Calculated properties

Li3NaH4 [Pm-3m, no. 221] / PET-OMAD-S (machine-learned potential) / bulk elastic modulus 39 GPa
CSi4 [R-3m, no. 166] / TASK / average DOS within approximately ±0.2 eV of the Fermi level 0.091 states/eV per atom
SnHgCu2Se3Te [Cm, no. 8] / DFT (r2SCAN) / ΔE_f -0.29 eV per atom
Ga2NiCo [P4/mmm, no. 123] / hybrid DFT (HSE06) / total magnetic moment per atom 0.39 μ_B/atom
Ba2AgAuO4 [C2/m] / DFT (PBEsol) (remark: doubtful: the cell and its end members may not have kept one structure) / ΔE_mix vs. C2/m BaAuO2 and C2/m BaAgO2 46.80 meV per atom
rock-salt NaCl [Fm-3m], +2.4% biaxial strain in the (110) plane, other dimensions held / DFT (r2SCAN) / elastic strain energy 4.193 meV per atom / mean in-plane stress (negative in compression) 1.452 GPa
Al5P2AsBi2 [I-4m2, no. 119] / AM05+SOC (remark: doubtful: it includes the strain energy of another functional's geometry) / ΔE_f -0.14 eV per atom
orthorhombic SiS2 / r²SCAN+D3(BJ) / ΔE_f -0.83 eV per atom; vs experiment: formation enthalpy = -250.6 kJ/mol (298 K)
MgZn3S3Te [P3m1] / hybrid DFT (HSE06) / calculated minimum direct band gap 1.052 eV
AlZnAgSc [F-43m, no. 216] / DFT (PBEsol) / softest optical mode frequency at q = 0 (negative if unstable) 121.0 cm-1 / electron-phonon mass enhancement parameter λ 0.302 / average distance an electron travels between collisions at room temperature 10.38 nm
RbCs3S2 [P-4m2, no. 115] / DFT (PBEsol) / static refractive index n(0) averaged over directions 1.887
WPbRaO6 [P312, no. 149] / PET-MAD-S 1.6 (machine-learned potential) / cell volume per atom 16.9 Å3/atom
Al3Ti [P4/mmm, no. 123] / hybrid DFT (HSE06) / average DOS within approximately ±0.2 eV of the Fermi level 0.625 states/eV per atom / average Fermi velocity 4.161 10⁵ m/s
CoRu5 [P4/mmm, no. 123] / DFT (r2SCAN) / total magnetic moment per atom 0.00 μ_B/atom
AuRb2Cs2IBr2 [Cmmm, no. 65] / DFT (r2SCAN) (remark: doubtful) / electron band mass 1.09 mₑ
TiBe5 [P6/mmm, no. 191] / WC / average DOS within approximately ±0.2 eV of the Fermi level 0.327 states/eV per atom
Ag2CuCoPb4N2 [I4/mmm, no. 139] / HISS / average DOS within approximately ±0.2 eV of the Fermi level 0.303 states/eV per atom
AuIr2 [Fd-3m, no. 227] / DFT (PBEsol) / average DOS within approximately ±0.2 eV of the Fermi level 1.823 states/eV per atom / spin polarisation of the electronic states near the Fermi level -6.48 % / maximum site-projected spin moment 0.176 μB / unscreened plasma energy averaged over polarisation directions 4.076 eV / orientation-averaged ρλ product 8.239 10⁻¹⁶ Ω m²
Ge5C3 [R3m] / GFN1-xTB (tight binding) / cell volume per atom 16.1 Å3/atom
LaInO3 [P63/mmc] / SevenNet-0 (machine-learned potential) / cell volume per atom 16.1 Å3/atom; vs experiment: LaInO3 (Pnma): volume = 13.97 Å³/atom (295 K, diffraction)
ZnCd2MgSO3 [Pm, no. 6], +1.6% axial strain in the [010] direction / SevenNet-0 (machine-learned potential) / softest optical mode frequency at q = 0 (negative if unstable) 61.68 cm-1
SiH3Cl [Cmc21], at 4 GPa / PET-OMAD-S+D3(BJ) (machine-learned potential) (remark: without LO-TO splitting) / top zone-centre optical mode 2282 cm-1
TiGeO4 [Cmmm] / r²SCAN+D3(BJ)-ATM / static relative permittivity 51.6
Ag3Hg2 [C2/m, no. 12] / hybrid DFT (HSE06) / softest optical mode frequency at q = 0 (negative if unstable) 59.92 cm-1
Tl2LaKI6 [R3, no. 146] / DFT (r2SCAN) / cell volume per atom 49.4 Å3/atom
Al3Ru [P-3m1, no. 164] / revTPSS / cell volume per atom 15.0 Å3/atom
AuFeF6 [R-3, no. 148], +1.6% isotropic strain within the (10-10) plane / DFT (PBEsol) / total magnetic moment per atom 0.38 μ_B/atom
ScHfIrAg [F-43m] / hybrid DFT (HSE06) / softest optical mode frequency at q = 0 (negative if unstable) 66.82 cm-1
AlY2InN4 [I-4, no. 82] / vdW-DF3-opt2 / electron band mass 0.36 mₑ
Ag2ZnSnS4 [Pc] / AK13 / mean electronic dielectric constant ε_∞ 5.476 / static refractive index n(0) averaged over directions 2.340
SnZrTiS6 [Cm, no. 8], +1.6% biaxial strain parallel to (001), zero out-of-plane strain / HSE06+D3(BJ) / calculated minimum direct band gap 1.459 eV / elastic strain energy 3.950 meV per atom / mean in-plane stress (negative in compression) 1.832 GPa
Ni3Ca2As [R-3m, no. 166] / DFT (PBEsol) / second-order elastic constant C33 167.3 GPa / second-order elastic constant C44 33.38 GPa / VRH Poisson's ratio 0.303 / polycrystalline longitudinal sound velocity 5.220 km/s / aggregate shear-wave velocity V_S 2.775 km/s / Debye temperature Θ_D from the average sound velocity 370.7 K